First-principles data

DFT (PBEsol) gives zinc-blende cadmium(II) selenide (F-43m, cubic) (biaxially strained by +1.5% in the (111) plane) a volume of 28.7 Å³ per atom. Experimentally, unstrained CdSe (P63mc) has a volume of 28.05 Å³/atom (diffraction).
SCAN gives GeSi3C3Sn (C2) (remark: doubtful: the k-points may have missed a band edge, or a crossing of bands) a hole mass (harmonic mean over directions) of 0.565 m_e.
CHGNet 0.3.0 (machine-learned potential) predicts that hexagonal CaMg<sub>9</sub>Co<sub>2</sub> (P6/mmm, hexagonal) (under uniaxial strain of -0.8% in the [1-100] direction) has a volume of 21.9 Å³ per atom.
PET-OMAD-S (machine-learned potential) gives Ca4P2O (I4/mmm) a volume of 21.1 Å³ per atom.
HSE06 hybrid DFT gives Zn4SSe3 (P-6m2) a calculated band gap of 1.69 eV.
rVV10 predicts that trigonal SnGeS<sub>4</sub> (P-3m1, trigonal) has a formation energy of -0.37 eV per atom.
rev-vdW-DF2 gives trigonal ZnPb<sub>2</sub>SnO<sub>5</sub> (P3m1, trigonal) a formation energy of -1.24 eV per atom.
rVV10 gives GeSc3SbSe7 (P3m1) an elastic constant C13 of 19.18 GPa, an elastic constant C33 of 52.64 GPa, an elastic constant C44 of 13.01 GPa and a Poisson's ratio (Hill average) of 0.276.
DFT (PBEsol) gives rhombohedral Sn<sub>3</sub>GeO<sub>8</sub> (R-3, rhombohedral) an elastic constant C33 of 411.9 GPa, an elastic constant C44 of 96.38 GPa, a Poisson's ratio (Hill average) of 0.284, a longitudinal speed of sound in a polycrystal of 7.097 km/s, a transverse speed of sound in a polycrystal of 3.898 km/s and an elastic Debye temperature of 590.2 K.
DFT (PBE) gives orthorhombic NbMoCN (Pmm2, orthorhombic) a density of states within about 0.4 eV of the Fermi level of 0.366 states/eV per atom and an energy relative to the P3m1 order with 25% unlike pairs of 9.180 meV/atom.
HSE06 hybrid DFT predicts that MgAg2SnS4 (I-4) has a calculated band gap of 1.85 eV.
DFT (PBEsol) gives tetragonal Ba-122 (under uniaxial strain of -0.8% in the [001] direction) a density of states within about 0.2 eV of the Fermi level of 0.607 states/eV per atom, an energy relative to the unstrained cell of 0.149 meV/atom and a uniaxial stress, positive in tension of -0.450 GPa.
DFT (PBEsol) predicts that quartz (silicon dioxide) (P3<sub>2</sub>21, trigonal) (biaxially strained by -1% in the (0001) plane) has a strain normal to the (0001) plane of 0.205 %.
DFT-LDA predicts that Mo3 Re1 S8 (Pm) ((001) biaxial strain, ε = +1.6%) has a density of states within about 0.4 eV of the Fermi level of 0.265 states/eV per atom.
DFT (PBEsol) gives tetragonal SnSi<sub>4</sub>Ge<sub>5</sub> (I-4m2, tetragonal) (under uniaxial strain of -1% in the [110] direction) a volume of 22.4 Å³ per atom.
r2SCAN meta-GGA predicts that trigonal NaCdNiF<sub>6</sub> (P-31c, trigonal) has a largest spin moment on one atom of 2.210 μB.